Q: What does OFR2 give for CuSn2 (Fm-3m)?
A: The calculated VBM–CBM gap is 0.00 eV.

Q: What does PBEsol give for ZrTa₂AlC₂ (P6₃mc, hexagonal)?
A: The wavenumber of the lowest-lying optical phonon at the Brillouin zone centre (negative if imaginary) is 50.19 cm^-1, the e-ph resistivity at 300 K (I ∥ ab) is 20.86 μΩ·cm, the phonon-limited electrical resistivity ρc at 300 K is 43.59 μΩ·cm, the total EPC strength λ is 0.283 and the electron mean free path λ (300 K) is 8.610 nm.

Q: What does MS-B86bl give for FeAsO₄ (I4₁md, tetragonal) (remark: doubtful)?
A: The E_f is -1.09 eV/atom.
As measured, FeAsO4 (P21/c) has a formation enthalpy of -899 kJ/mol (298.15 K, calorimetry).

Task: estimate the AM05 result for W₅TaN₆ (P3m1, trigonal).
Answer: atomic volume 11.7 Å³/atom

Task: estimate the HSE06 result for CaLaPd2As2 (P-3m1) (remark: without LO-TO splitting).
Answer: highest Γ-point phonon frequency 221 cm^-1

Q: What does PBEsol give for Ge₃Se₄O₂ (P1, triclinic) (ε_biax = -2.4% in the (010) plane) (remark: without LO-TO splitting)?
A: The highest Γ-point phonon frequency is 758 cm^-1.

Q: What does PBEsol give for Ba₂HfO₄ (I4/mmm, tetragonal)?
A: The average κL at 300 K is 3.488 W/m·K, the κL (⊥ c, 300 K) is 3.831 W/m·K, the c-axis phonon thermal conductivity κph at T = 300 K is 2.801 W/m·K and the directionally averaged lattice thermal conductivity at 300 K without isotope scattering is 3.494 W/m·K.

Task: estimate the HSE06 result for antifluorite K2O (Fm-3m).
Answer: calculated Eg^dir 3.653 eV

Q: What does PBEsol give for CsInBr₃ (Imm2, orthorhombic) (ε_biax = -1.5% in the (001) plane)?
A: The strain energy is 1.203 meV per atom and the avg. in-plane stress (+ = tension) is -0.310 GPa.

Task: estimate the SCAN result for MgSn₃ (Pm-3m, cubic).
Answer: calculated VBM–CBM gap 0.00 eV

Task: estimate the HSE06 result for Mg₂PtPd (P4/mmm, tetragonal) (remark: doubtful: it includes the strain energy of another functional's geometry).
Answer: E_f -0.94 eV/atom

Q: What does r2SCAN give for hexagonal GeO₂ (+1.6% uniaxial deformation along [1-100])?
A: The average lateral strain is -0.391 %.

Q: What does PBEsol give for MgZn₂O₃ (I4/mmm, tetragonal)?
A: The wavenumber of the lowest-lying optical phonon at the Brillouin zone centre (negative if imaginary) is 124.2 cm^-1, the average κL at 300 K is 12.55 W/m·K, the κL (⊥ c, 300 K) is 13.73 W/m·K and the directionally averaged lattice thermal conductivity at 300 K without isotope scattering is 12.72 W/m·K.

Task: estimate the HSE06 result for NaKInGaF₆ (F-43m, cubic) (+1.5% [001]/[110] shear strain).
Answer: calculated Eg^dir 5.256 eV, strain energy 0.152 meV per atom and shear stress 0.220 GPa

Q: What does PBEsol give for Rb2InBiI6 (R-3) (-2.4% biaxial strain in the (11-20) plane)?
A: The atomic volume is 45.3 Å³/atom.

Q: What does RS-DDH give for CsAlH₂ (Cmcm, orthorhombic)?
A: The calculated VBM–CBM gap is 1.75 eV.

Q: What does PET-OMat-S (machine-learned potential) give for YScPdCu (Amm2)?
A: The Voigt–Reuss–Hill shear modulus is 24.19 GPa, the VRH-averaged elastic modulus E is 65.92 GPa, the VRH Poisson's ratio is 0.363, the longitudinal sound speed in the polycrystalline material is 4.250 km/s, the transverse acoustic velocity vT in polycrystalline form is 1.973 km/s and the Debye temperature from elastic constants is 242.5 K.

Task: estimate the PBEsol result for In₂Ga₂SbAs₃ (P3m1, trigonal).
Answer: E_f -0.18 eV/atom

Task: estimate the HSE06 result for CsKCaBrI3 (Imm2).
Answer: calculated VBM–CBM gap 4.71 eV

Q: What does HSE06 give for Mg4Ga4PN3 (I4mm)?
A: The calculated VBM–CBM gap is 0.00 eV.

Q: What does PBEsol give for KCdPO₄ (I-4, tetragonal)?
A: The stiffness matrix element C33 is 52.03 GPa, the stiffness matrix element C44 is 6.90 GPa, the VRH Poisson's ratio is 0.401, the longitudinal sound speed in the polycrystalline material is 4.301 km/s, the transverse acoustic velocity vT in polycrystalline form is 1.748 km/s and the Debye temperature from elastic constants is 225.8 K.

Task: estimate the PET-OMAD-S (machine-learned potential) result for HgTe (P3₂21, trigonal) (ε_biax = +2% in the (11-20) plane) (remark: without LO-TO splitting).
Answer: highest Γ-point phonon frequency 167 cm^-1
Experiment gives HgTe (zinc blende, F-43m) a highest zone-centre phonon of 116 cm⁻¹ (film, 1.5 K, resonant Raman scattering).

Task: estimate the WC result for In2Ga3P2Bi3 (R3m) (remark: doubtful: it includes the strain energy of another functional's geometry).
Answer: E_f 0.02 eV/atom

Task: estimate the SCAN+rVV10 result for RbLi₂AsBr₆ (R-3, rhombohedral).
Answer: mh* (harmonic average over directions) 2.283 m_0